Simulation summary

At the r2SCAN+SOC level, Be$_2$Zn$_3$CdSe$_2$Te$_4$ (C2) shows a calculated smallest direct gap of 1.567 eV. At the PET-OMat-S (machine-learned potential) level, intermetallic Ca$_2$Ag$_3$Au (R$\bar{3}$m) shows a bulk modulus of 53 GPa. At the DFT (PBEsol) level, intermetallic TaPd$_2$Ni (P4/mmm) ((001) plane strained biaxially by -3.6%) shows a volume of 14 Å³ per atom. According to HSE06 hybrid DFT, intermetallic BaMgAg (I4/mmm) (remark: doubtful: it includes the strain energy of another functional's geometry) has an energy of formation of -0.2 eV per atom. According to DFT (PBEsol), InGaAl2P4 (P-4m2) has a volume of 21 Å³ per atom. At the DFT (PBEsol) level, yttrium scandium gallium nitride (YScGa$_2$N$_4$) (P4mm) (remark: doubtful) shows a mean electron mass of 0.26 electron masses. At the HSE06 hybrid DFT level, L21 FeCo$_2$Ga (+0.75% strain applied along the [111] axis) shows a net moment of 1.6 μB per atom. Experiment gives unstrained FeCo2Ga (Fm-3m) a saturation moment per atom of 1.26 μB. According to r2SCAN meta-GGA, B2 nickel monoaluminide (sheared by +2.25% between the [001] and [110] axes) (remark: without LO-TO splitting) has a top optical phonon of 325 cm⁻¹. According to SevenNet-l3i5 (machine-learned potential), La3TaO7 (C2221) has an energy of formation of -3.4 eV per atom. At the DFT-LDA level, barium monoxide (BaO) (F$\bar{4}$3m) shows a mean electronic relative permittivity of 3.972, a long-wavelength refractive index (mean over directions) of 1.993 and a birefringence (extraordinary less ordinary index) of 0.000. In experiments on BaO (Fm-3m), the electronic permittivity is 3.9 (from n squared) and the refractive index is 1.98 (at 589.3 nm, 293 K). According to DFT (PBEsol), Ti$_2$Sn$_2$Te$_3$SSe$_4$ (P1) (sheared by +1.2% between the [010] and [001] axes) (remark: without LO-TO splitting) has a top optical phonon of 408 cm⁻¹. According to DFT (PBEsol), cesium rubidium rhodium fluoride (Cs$_2$RbRhF$_6$) (R$\bar{3}$) (sheared by +1.5% between the [11$\bar{2}$0] and [0001] axes) has an energy relative to the unstrained cell of 0.283 meV/atom and a shear stress of 0.329 GPa. At the HSE12s level, La3CuNi (Cmcm) shows a volume of 27 Å³ per atom. At the HISS level, KClF2 (R-3m) (remark: doubtful: the cell's symmetry or starting geometry may have kept it from a lower structure) shows a volume of 23 Å³ per atom. At the r2SCAN meta-GGA level, scandium zinc nickel boride (ScZn$_2$NiB) (P4/mmm) shows a density of 6.100 g/cm³, a mean distance to the nearest neighbour of 2.189 Å, a lattice constant a of 4.086 Å, a lattice constant c of 3.998 Å and a mean distance from the Zn site to its 2 nearest neighbours of 2.043 Å. At the HSE06 hybrid DFT level, intermetallic Ta$_2$RhRu (P4/mmm) shows a calculated band gap of 0.0 eV. According to DFT (PBEsol), Fe2CoGa (F-43m) has a lowest optical phonon at the zone centre (negative if imaginary) of 218.6 cm⁻¹. According to RS-DDH, Zn6SeSTe4 (I222, No. 23) ((010)-plane biaxial strain: -2.4%, cell clamped out of plane) has a calculated smallest direct gap of 1.193 eV. At the PET-OMat-S (machine-learned potential) level, Hf2Nb2Zn (I4/mmm) shows a lowest optical phonon at the zone centre (negative if imaginary) of 72.80 cm⁻¹. According to r2SCAN meta-GGA, Tl$_4$GeSb$_2$Te (I$\bar{4}$2m) has an energy of formation of 0.1 eV per atom. According to HSE06 hybrid DFT, ordered Mg$_{0.5}$Zn$_{0.5}$Se (R$\bar{3}$m) has a calculated band gap of 1.2 eV. According to PET-OMat-S (machine-learned potential), intermetallic YTi$_2$Ru$_3$ (P4/mmm) has a volume of 16 Å³ per atom. At the HSE06 hybrid DFT level, InSbS (P2$_1$/m) (in the unit cell of InAsS) shows a calculated band gap of 0.0 eV. At the TPSS level, intermetallic Li$_5$Pt (P$\bar{6}$2m) shows an energy of formation of -0.2 eV per atom.